First-principles data

| crystal | symmetry | method | average volume per atom [A^3/atom] | measured |
|---|---|---|---|---|
| Tm5Pb3Ge | C2/m | DFT (r2SCAN) | 26.9 | - |
| PdPb3Bi2 | P4/nmm | optB86b-vdW | 27.6 | - |
| AgGaTe2 (silver gallium telluride) | Pna21 | hybrid DFT (HSE06) | 30.9 | AgGaTe2 (I-42d): volume 29.51 Å³/atom (diffraction) |
| KBiCl4 | P-1 | r2SCAN+rVV10 | 28.1 | - |